Benchmark for K2HgPt(CN)6·2H2O (P21/c)

Volume: calculated: r²SCAN+rVV10 15.41 Å³/atom | experiment: 16.22 Å³/atom (diffraction)